Ga₄AlN₂As₃ [R3m], (112̄0) slab, 3.7 Å film | r2SCAN meta-GGA (remark: doubtful: it includes the strain energy of another functional's geometry) | surface energy: 0.17 J m⁻²
Sc₂BiS [C2/m] | GGA-PBEsol | K_0: 84 GPa
yttrium orthovanadate [I4₁/amd], yttrium-site gold (Au(Y)), 1 in 6 | DD-RSH-CAM | calculated occupied-unoccupied gap: 3.195 eV
zirconia [C2/m], (110) slab, 9.0 Å film | HSE06 hybrid DFT | surface energy: 0.81 J m⁻²; vs lab value: ZrO2 (amorphous): mean surface energy 0.7 J/m² (surface enthalpy, derived from calorimetric data)
Rb₃Tl₃Cl₂Br₄ [Cm] | HSE06 hybrid DFT | calculated band gap E_g: 4.07 eV
Pt4Bi3SbAs4 [R3] | r2SCAN meta-GGA | optical reflectance for 589 nm light: 57.62 % | real part of the complex refractive index at 589 nm: 4.720 | imaginary refractive index (589 nm): 3.440 | real part of the complex refractive index at 193 nm: 1.376 | imaginary refractive index (193 nm): 2.311
Ge₅Si [P2₁/m] | r2SCAN meta-GGA | direction-averaged hole mass m_h (harmonic mean): 0.095 m0
KTiS₂ [R3m] | r2SCAN meta-GGA | unit-cell edge length a: 3.587 Å | cell length c: 22.16 Å
SrMg2PtGe [I4mm], (100) surface, 4.4 Å film | HSE06 hybrid DFT (remark: doubtful) | near-Fermi-level density of states (DOS, window half-width ≈ 0.2 eV): 0.336 states/eV per atom
fluorite-type nickel disilicide | GGA-PBEsol | mean atomic volume: 13.1 Å3/atom; vs lab value: volume 13.17 Å³/atom (diffraction)
fluorite-type plutonium dihydride | HSE06 hybrid DFT (remark: not the ground state) | near-Fermi-level density of states (DOS, window half-width ≈ 0.4 eV): 0.617 states/eV per atom | DOS spin polarization near E_F: 85.67 % | maximum site-projected spin moment: 4.540 μ_B
Ta₂V [P4/mmm] | optB88-vdW | near-Fermi-level density of states (DOS, window half-width ≈ 0.4 eV): 1.505 states/eV per atom
gadolinium niobate [C2/c] | DFT-LDA | direction-averaged hole mass m_h (harmonic mean): 1.633 m0 | maximum site-projected spin moment: 6.870 μ_B
PdNi₅ [P6̄m2], (112̄0) slab, 5.1 Å film | HSE06 hybrid DFT | WF: 4.18 eV
HfTiS₂Se₂ [Pm], ultrathin sheet, 2 layers | DFT-LDA | near-Fermi-level density of states (DOS, window half-width ≈ 0.2 eV): 0.114 states/eV per atom
K₂TaSnO₆ [Fm3̄m] | vdW-DF-cx | near-Fermi-level density of states (DOS, window half-width ≈ 0.4 eV): 0.489 states/eV per atom
Sr2CdO3 [P-3m1], (10-10) surface, 6.1 Å film | HSE06 hybrid DFT (remark: doubtful: the cells may differ in a second way, such as a distortion that only some of them made, so their differences needn't come from the stated change) | valence band maximum below the vacuum level: 5.25 eV
SrPdMnGe₂ [I4̄m2], (100) slab, 8.5 Å film | HSE06 hybrid DFT | near-Fermi-level density of states (DOS, window half-width ≈ 0.2 eV): 0.340 states/eV per atom | DOS spin polarization near E_F: 30.47 % | maximum site-projected spin moment: 4.058 μ_B
Mo₃VTe₈ [P6̄m2], tellurium-site selenium (Se(Te)) (site 3 of 4), 1 in 24 | DFT-LDA (remark: doubtful: the moment doesn't fit the electron count, so bands are partly filled on this k-mesh) | net magnetic moment of the simulation cell (spin only): 2.751 μ_B | maximum site-projected spin moment: 1.167 μ_B
Y₄Ga₃Au [Cm] | GGA-PBEsol | near-Fermi-level density of states (DOS, window half-width ≈ 0.4 eV): 0.923 states/eV per atom
ScNiAlN [P4/nmm] | r2SCAN+rVV10 | E_f: -1.08 eV atom⁻¹
ZrW₄Mo₅ [P4/mmm] | PET-MAD-S 1.6 (machine-learned potential) | mean atomic volume: 16.5 Å3/atom
SrPuO₄ [R3̄m], oxygen-site sulfur (SO) (4-fold site), 1 in 16 | HSE06 hybrid DFT (remark: doubtful: the cells may be in different spin or electronic states, so their differences needn't come from the stated change) | ΔE_sub: 4.04 eV
roquesite (copper indium sulfide), indium-site iridium (IrIn), 1 in 10 | r2SCAN meta-GGA | unit-cell edge length a: 5.523 Å | cell length c: 10.93 Å | average nearest-neighbor distance at the 4-coordinate dopant site: 2.297 Å | ΔV_atom/V_atom: -1.713 %
K₄CdBr₆ [R3̄c], neutral bromine vacancy (VBr), 44-atom cell | GGA-PBEsol | net magnetic moment of the simulation cell (spin only): 1 μ_B | maximum site-projected spin moment: 0.289 μ_B
Pt₅PdCu₆ [P2/m] | GGA-PBEsol (remark: without LO-TO splitting) | highest optical phonon frequency at Γ: 242 1/cm
Pt₃CuAl₆ [P3m1], (112̄0) slab, 8.4 Å film | HSE06 hybrid DFT (remark: doubtful: it includes the strain energy of another functional's geometry) | surface energy: 1.49 J m⁻²
BaPdP [I4₁md], (100) slab, 4.4 Å film | HSE06 hybrid DFT (remark: doubtful: it includes the strain energy of another functional's geometry) | surface energy: 0.67 J m⁻²
Zr5Ag [P4/mmm] | HISS | calculated band gap E_g: 0.00 eV
Fe₇Ni₃, (100)-oriented slab, about 13 Å thick ({110} on the underlying cubic axes) | GGA-PBEsol | near-Fermi-level density of states (DOS, window half-width ≈ 0.2 eV): 1.175 states/eV per atom | DOS spin polarization near E_F: -31.60 % | maximum site-projected spin moment: 2.909 μ_B
BiTaO4 [P-1], Ga substituting for Bi (site 1 of 2), 1 in 4 | HSE06 hybrid DFT | calculated max. energy gap near E_F: 4.312 eV | calculated occupied-unoccupied gap: 4.312 eV; vs lab value: undoped BiTaO4 (P-1): band gap 2.77 eV (powder, UV-visible diffuse reflectance)
Zr₃SnO₈ [I4̄2m] | DFT-LDA (remark: doubtful: it includes the strain energy of another functional's geometry) | enthalpy of mixing ΔH_mix from the P42/nmc end members ZrO₂ and SnO₂: -8.204 meV/atom